DFT results

Al2GaN3 in I-4m2
functional: PBEsol
frequency of the lowest Γ-point optical mode (negative values denote imaginary frequencies): 210.6 1/cm
isotropic average of the lattice thermal conductivity tensor at 300 K: 118.8 W m-1 K-1
phonon thermal conductivity perpendicular to the c-axis at 300 K: 142.3 W m-1 K-1
Tr(κL)/3 at 300 K with zero isotopic mass variance: 124.3 W m-1 K-1

Hf2IrNi3 in R-3m
functional: PBEsol+DMFT
theoretical band gap: 0.0 eV

CdPbSe2SnTe in Imm2
functional: HSE12s
remark: doubtful
theoretical band gap: 0.4 eV

Ag2HgI4 in I-42m
functional: BEEF-vdW
theoretical band gap: 1.3 eV
experiment: Ag2HgI4 (I-4): band gap 2.45 eV (nanostructure, diffuse reflectance)

S2Si in Pna21
functional: HSE06
theoretical band gap: 4.2 eV

Sc2InAlN4 in C2/m, -2.4% uniaxial strain along [100]
functional: rVV10
theoretical band gap: 1.5 eV

Ag3Ni5 in Cmmm, lattice parameters set to Pd5Ag3 values
functional: r2SCAN
remark: without LO-TO splitting
highest-frequency Γ mode without LO–TO splitting: 163 1/cm

ordered Si0.5Ge0.5 in P-4m2, +3% axial strain in the [100] direction
functional: HSE06
theoretical band gap: 0.7 eV
experiment: Si0.5Ge0.5 (alloy, amorphous): optical gap 1.45 eV (film, hydrogenated a-Si,Ge:H, about 50 at.% Ge, glow discharge, Tauc plot)

Si3GeSn2 in I-4m2, +3% biaxial strain in the (001) plane
functional: B3LYP
theoretical band gap: 0.7 eV

CuGaNiRu in F-43m
functional: PET-OMat-S (machine-learned potential)
remark: without LO-TO splitting
highest-frequency Γ mode without LO–TO splitting: 235 1/cm

Ag3TiF7 in Cm
functional: r2SCAN
ΔEf: -2.3 eV/atom

ordered ScAl0.5Ga0.5WO6 in P-3
functional: DD-RSH-CAM
theoretical band gap: 4.8 eV